Simulation summary

[HSE06 with spin-orbit coupling] BiZrO₄ in P-1: minimum direct gap minus fundamental gap from HSE06 with spin-orbit coupling = 0.00 eV, spin–orbit lowering of the HSE06 gap Eg = 0.00 eV
[evGW0 from r²SCAN] GeNb₂O₆ in C2/c: evGW0 direct band gap = 3.67 eV
[r²SCAN+rVV10] V5Ge3 in I4/mcm: bulk modulus = 149 GPa
[r2SCAN] Rh₃ZnAl₂ in P-3m1: E_form = -1.0 eV per atom
[r2SCAN] DyAl in Pm-3m, (211) surface: work function = 3.2 eV
[r2SCAN] normal spinel magnesium indium sulfide: Eb (hydrogenic donor) = 50.6 meV, orbit radius of a donor electron in the hydrogenic model = 12.5 Å, ε_static (point-charge screening) = 11.4
[an estimate of Ce³⁺'s light (r²SCAN+U ΔSCF and a learned potential's force constants, scaled to measurement)] Ca₄MgAl₂Si₃O₁₄ in P1: predicted energy of the 5d–4f luminescence of Ce³⁺ = 3.17 eV
[r2SCAN] SrAu₂As₄ in Fddd, (001) surface plane: work function = 2.9 eV
[r2SCAN] ThFeCo4 in P-6m2, (10-11) surface: surface formation energy = 2.0 J m⁻²
[r²SCAN+U] MnZrO₃ in R3c: lowest E_f (antisite pair) = 0.62 eV
[r2SCAN] Ba₂Ca₄Co₆I₃ in P-6m2: shear modulus G = 23 GPa, Young's modulus = 59 GPa
[r2SCAN] Ti₄WC₅ in R-3m: net spin moment = 0.0 μ_B/atom
[HSE06] Sc₃O₄Br in Pmmn: calculated minimum vertical gap between the valence and conduction bands = 4.17 eV, calculated band gap with SOC = 3.62 eV
[r²SCAN+rVV10] Ca₂MgCu₂ in C2/c: net spin moment = 0.0 μ_B/atom
[a search for hops corrected in HSE06 (with a learned potential, which alone relaxed some or all structures)] NiNb2O6 in Pbcn: HSE06 migration barrier of interstitial Cu along the lowest-energy path = 0.122 eV
[r2SCAN] Li₂In₃SbO₈ in R-3m: net spin moment = 0.0 μ_B/atom